B1 LaP (0 0 1), 9.1-Å-thick slab
functional: PBE
average nearest-neighbor distance: 2.958 Å
slab thickness d between the centres of the outermost atoms: 5.959 Å
minimum atomic pair distance r_min: 2.937 Å

MoP2 [Cmc21]
functional: SevenNet-l3i5 (machine-learned potential)
atomic volume: 15 Å3/atom

Sc₃AlGaN₅ [Imm2]
functional: PBE
mean nearest-neighbour (NN) distance of gallium for a coordination number of 6: 2.167 Å

PbSnO₂ [P4mm], 2D sheet, number of layers: 2
functional: HSE06
calculated direct band gap: 1.707 eV

FeNiB₂ (1 0 0) [Pmn2₁], 4.6-Å-thick slab
functional: PBE
remark: doubtful
WF: 5.1 eV

SnO [Pmn2₁]
functional: r2SCAN+rVV10
effective mass of electrons: 0.34 m0

ordered Ti₀.₅Zr₀.₅N [P4/mmm], neutral B interstitial (Bᵢ), 32-atom supercell
functional: PBEsol
electronic density of states near the Fermi level (within about 0.4 eV): 0.374 states/eV per atom

TiNbGe2 [Cmmm], (010) surface, 7.0 Å film
functional: PBEsol
calculated bandgap: 0.0 eV

ordered Mg₀.₅Zn₀.₅O [P3m1], Ag incorporated on the Mg sublattice (AgMg) (site 2 of 2), on 1 of 8 sublattice sites
functional: PBE
calculated width of the largest electronic gap close to EF: 1.352 eV
calculated energy gap between occupied and unoccupied states: 0.000 eV
experiment: Mg0.5Zn0.5O (alloy, P63mc): band gap = 4.5 eV (film)

ordered Ga₀.₅Al₀.₅N (1 0 0) [P4̄m2], 7.9-Å-thick slab
functional: PBEsol
calculated direct band gap: 2.165 eV

CdGeBr₂Cl₄, 2D sheet
functional: PBE
valence band maximum below the vacuum level: 7.3 eV

ordered W₀.₅Mo₀.₅S₂ [P6̄m2], Bi incorporated on the Mo sublattice (BiMo), on 1 of 4 sublattice sites
functional: PBE
remark: doubtful
total spin magnetic moment of the cell: 0.000 Bohr magnetons
largest on-site spin moment: 0.000 Bohr magnetons

Nb8Ni2SnSi [P422]
functional: PW91
remark: doubtful: it includes the strain energy of another functional's geometry
Nb₄NiSi–Nb₄NiSn mixing energy (P4/mcc endmembers as reference): 25.81 meV per atom

CuAu-ordered Al₀.₅Ga₀.₅As [P4̄m2]
functional: PET-OMat-S+D3(BJ) (machine-learned potential)
K0: 70 GPa

SrGa₂ [P6/mmm], neutral vacancy on the Ga sublattice (VGa), Ga-rich environment, 24 atoms per supercell
functional: rev-vdW-DF2
remark: doubtful: it includes the strain energy of another functional's geometry
ΔEf: 1.5 eV

alpha-MoB₂ (112̄0) [P6/mmm], 9.1-Å-thick slab
functional: PBEsol
electronic density of states near the Fermi level (within about 0.2 eV): 0.468 states/eV per atom

GaAlO₃ [R3̄]
functional: SevenNet-0+D3(BJ) (machine-learned potential)
ΔHf: -2.5 eV/atom

cubic CdS (1 1 0) [F4̄3m], 16.8-Å-thick slab
functional: PBE
calculated bandgap: 1.4 eV
experiment: bulk CdS (F-43m): band gap = 2.5 eV

W₂MoS₃Se₃ [Cm], 2D sheet, 1 monolayer
functional: PBE+D3(BJ)
harmonic average of the effective mass of holes over crystal directions: 0.507 m0

Cs₂Rb₂Cl₃Br [Pmm2], neutral vacancy on the Cl sublattice (VCl) (next to 2 Br, 4 Cl, 4 Cs and 4 Rb), +0.8% biaxial strain in the (100) plane ({110} in the parent tetragonal cell), 32-atom supercell
functional: r2SCAN
total spin magnetic moment of the cell: 1 Bohr magnetons
largest on-site spin moment: 0.019 Bohr magnetons

half-Heusler LiInSn [F-43m], (110) surface, 4.7 Å film
functional: PBEsol
surface energy: 0.5 J m-2

Cu₄InGa₃O₈ [P2/m], Pd incorporated on the Cu sublattice (PdCu) (site 2 of 2), dopant: Pd, 12.5%
functional: r2SCAN
total spin magnetic moment of the cell: 1 Bohr magnetons
largest on-site spin moment: 0.339 Bohr magnetons

Si₂As₂O (0 1 0) [Cmc2₁], 12.6-Å-thick slab
functional: PBEsol
average nearest-neighbor distance: 1.930 Å
slab thickness d between the centres of the outermost atoms: 10.40 Å
minimum atomic pair distance r_min: 1.663 Å

InGaAlP₃ (0 1 0) [Imm2], 6.0-Å-thick slab
functional: PBE
E_vac − E_CBM: 4.8 eV

NbWS₃Te [P3m1], P incorporated on the S sublattice (PS) (site 2 of 3), on 1 of 12 sublattice sites
functional: PBE+D3(BJ)
remark: doubtful
electronic density of states near the Fermi level (within about 0.4 eV): 0.507 states/eV per atom

Sb₂Te₃ [R3̄m], 2D sheet, number of layers: 3
functional: PBEsol+D3(BJ)
E_vac − E_CBM: 4.2 eV

La2H5 [I41/amd], F substituting for H (14-fold site), 10% F
functional: PBEsol
electronic density of states near the Fermi level (within about 0.4 eV): 0.174 states/eV per atom

YIn₃O₆ [Pm]
functional: r2SCAN
mass density: 6.995 g cm⁻³
average nearest-neighbor distance: 2.175 Å
a: 8.870 Å
b lattice parameter: 3.279 Å
lattice constant c: 9.081 Å
∠(a, c) of the conventional cell: 107.9 degrees

NiCuAl3 [P3m1], Cd substituting for Al (next to 6 Al, 2 Cu and 3 Ni), 1 in 18
functional: revPBE
remark: doubtful
electronic density of states near the Fermi level (within about 0.4 eV): 0.206 states/eV per atom

Zr₂Fe₂AsI [R3m], Pb incorporated on the As sublattice (PbAs), on 1 of 4 sublattice sites
functional: PBE
a: 4.262 Å
lattice constant c: 20.98 Å
mean dopant–neighbour distance over the 10 closest atoms: 2.870 Å
volumetric strain based on volume per atom: 2.592 %

Sn, (100) film, about 9 Å thick
functional: PBEsol
electronic density of states near the Fermi level (within about 0.2 eV): 0.494 states/eV per atom

VOCl [Pmmn], 2D sheet, number of layers: 2
functional: rev-vdW-DF2
cleavage energy: 0.2 J m-2